Calculated properties

| Crystal | Space group | System | lab value | Method | Cell volume per atom [A^3/atom] |
|---|---|---|---|---|---|
| Sn2KCsO3 | R-3m | - | - | DFT (PBE) | 25.0 |
| Ni2TaNaSb2 | R3m | - | - | DFT (PBEsol) | 18.3 |
| Al2Si2O5(OH)4·H2O | P1 | - | - | r2SCAN+rVV10 | 9.7 |
| Fe6Rh2N | Cmmm | - | - | DFT (r2SCAN) | 12.2 |
| FeAlO2(OH)2 | Fdd2 | - | - | r2SCAN+rVV10 | 7.5 |
| NaOsB2O6 | P21 | - | - | DFT (r2SCAN) | 11.7 |
| ThMnF6 | Pmn2_1 | - | - | r2SCAN+U | 12.7 |
| BiZnBaAs | I4/mmm | no spin | - | DFT (r2SCAN) | 28.7 |
| Na4Hg3Sn | R-3m | - | - | DFT (r2SCAN) | 23.6 |
| ZnBaAsH | P3m1 | - | - | DFT (PBE) | 20.9 |
| Pb6Ge4Te5S5 | R3m | - | - | DFT (PBE) | 28.1 |
| NaNiH3 | Pm-3m | - | - | DFT (PBE) | 7.9 |
| Zn2GeSe4 | I-4 | - | - | HSEsol | 23.2 |
| YbP2O4Cl | Pmmm | - | - | DFT (r2SCAN) | 21.1 |
| MnPoBr6 | R-3 | - | - | r2SCAN+U+rVV10 | 33.8 |
| FeVTi2As2 | Immm | - | - | DFT (r2SCAN) | 14.6 |
| Y2Mo2O7 | Fd-3m | - | volume = 12.17 Å³/atom (diffraction) | DFT (r2SCAN) | 12.3 |
| CuCsCl2 | I-42d | - | - | DFT (PBE) | 29.4 |
| LaKTe2 | R-3m | - | volume = 38.36 Å³/atom (diffraction) | DFT (r2SCAN) | 39.3 |
| EuZnH4 | P21/m | - | - | DFT (r2SCAN) | 11.2 |
| tau-boride AlNi20B14 | - | - | - | DFT (r2SCAN) | 8.5 |
| Cd2Hf9Mg4Li3 | R3 | - | - | DFT (r2SCAN) | 21.1 |
| Os2YP2 | I4/mmm | - | - | DFT (PBE) | 16.0 |
| yttrium hafnate | P1 | - | - | DFT (r2SCAN) | 12.8 |
| LuTl2NaF6 | Fm-3m | - | - | DFT (r2SCAN) | 16.7 |
| VFe2 | I4/mmm | - | - | DFT (r2SCAN) | 12.3 |
| LiCo2CrS4 | R-3m | - | - | DFT (r2SCAN) | 17.0 |
| HfLiPS | P4/nmm | - | - | r2SCAN+rVV10 | 18.5 |
| Pd3U3Sb4 | I-43d | - | - | DFT (PBE) | 23.1 |
| TiTaNbMo | F-43m | - | - | r2SCAN+rVV10 | 16.8 |
| PtIrThSi2 | P4/nmm | - | - | DFT (r2SCAN) | 17.5 |
| Rh4KO8 | I4/m | - | - | DFT (PBE) | 12.2 |